Computed values

Calculations on orthorhombic In2Ga2AsSb3 (space group Pmm2) (-2% biaxial strain in the (100) plane) with HSE06 yield a calculated Eg^dir of 0.336 eV.
With PBEsol+D3, we obtain for tetragonal ordered Mg0.5Cd0.5Te (space group P-4m2) (+1.2% biaxial strain in the (001) plane) a calculated Eg^dir of 1.573 eV.
With WC, we obtain for triclinic InGaSb2O8 (space group P-1) a calculated Eg^dir of 1.018 eV.
With HISS, we obtain for wolframite-type ScNbO4 (space group P2/c) (+1% uniaxial strain along [001]) a calculated Eg^dir of 6.077 eV, an E_strain of 0.855 meV per atom and a longitudinal stress in uniaxial tension (+) or compression (−) of 2.418 GPa. Measurements on ScNbO4 (P2/c) find an optical gap of 4.8 eV (from a fit with excitons, not a Tauc plot, at room temperature, by diffuse reflectance, on a powder).